According to DFT-PBEsol, Au (Fm-3m) has a volume of 17 Å³/atom. Measurements on it find a volume of 16.88 Å³/atom (293 K, diffraction).

At the DFT (r2SCAN) level, AsIn₂P (No. 115) shows a volume of 27 Å³/atom.